First-principles data

trigonal V8Ga2C3N3 [P-3m1, trigonal] by r²SCAN → average V Bader charge 1.43 e, average Ga Bader charge -0.65 e, average C Bader charge -1.67 e, average N Bader charge -1.70 e
cubic EuRhF6 [Fm-3m, cubic] by r²SCAN → valence band effective density of states Nv at 300 K 2.9e+21 per cm³, VB1–VB2 splitting in the spin channel of the VBM 0.00 eV, ΔE to VB top of opposite spin 0.12 eV
cubic gadolinium zirconate [Fd-3m, cubic] by r²SCAN → dE_g/dP -12.7 meV/GPa, computed ∂Eg/∂(ln V) 2.25 eV, computed slope of the minimum direct gap vs. ln(V/V0) 2.12 eV, logarithmic derivative of the magnetic moment with respect to volume 0.03, B 177 GPa [lab value: bulk modulus 174 GPa (ultrasonic pulse-echo)]
monoclinic C4H16Fe3N4Se4 [C2/c, monoclinic] by r²SCAN+rVV10 → convex hull distance ΔE_hull 52 meV atom⁻¹, cohesive energy 3.92 eV/atom, density 3.03 g/cm3
MnNi5Sb [P4/mmm], 121Sb Mössbauer spectrum by r²SCAN → isomeric shift of Sb referred to InSb 1.49 mm/s, eQV_zz(Sb) 3.97 mm/s, electric field gradient Vzz at Sb -9.07 ×10²¹ V/m², Sb quadrupolar asymmetry parameter ηQ 0.00
trigonal Mo3Se2S4 [P3m1, trigonal] by r²SCAN+rVV10 → average Mo Bader charge 1.23 e, average Se Bader charge -0.51 e, average S Bader charge -0.67 e
tetragonal MnFe2Ir [P4/mmm, tetragonal] by r²SCAN → ε′(633 nm) 5.3, optical dielectric constant (imaginary part, 633 nm) 51
rhombohedral Y8As3PSe3 [R-3m, rhombohedral] by r²SCAN+rVV10 → color coordinate L* 51, CIELAB a* (+ red, − green) 3, CIELAB b* -13, CIE 1976 a,b chroma 13
tetragonal MgZnPo2 [I-42d, tetragonal] by r²SCAN+rVV10 → energy spacing of the two uppermost valence bands 0.00 eV
LaPt6Ga4 [P-6m2] by r²SCAN → 11 component of the elastic stiffness tensor in Voigt notation 237 GPa, 12 component of the elastic stiffness tensor in Voigt notation 152 GPa, 13 component of the elastic stiffness tensor in Voigt notation 143 GPa, 33 component of the elastic stiffness tensor in Voigt notation 229 GPa, 44 component of the elastic stiffness tensor in Voigt notation 47.9 GPa
trigonal Ra6Ru3O12Cl2 [P-3m1, trigonal] by r²SCAN → electric field gradient Vzz at Cl -0.59 ×10²¹ V/m², Cl quadrupolar asymmetry parameter ηQ 0.00, absolute value of the nuclear quadrupole coupling constant of chlorine 1.17 MHz, max. NQR freq. (Cl) 0.583 MHz
triclinic Ni4Pt2Ga [P1, triclinic] by r²SCAN → plasma energy ħω_p 3.26 eV, √⟨v_F²⟩ 2.70 ×10⁵ m/s, product of electrical resistivity ρ and carrier mean free path λ 17.2 ×10⁻¹⁶ Ω m², ħω_p,min 3.05 eV, max. plasma freq. 3.40 eV, product of resistivity and electron mean free path along the most favourable axis 15.9 ×10⁻¹⁶ Ω m²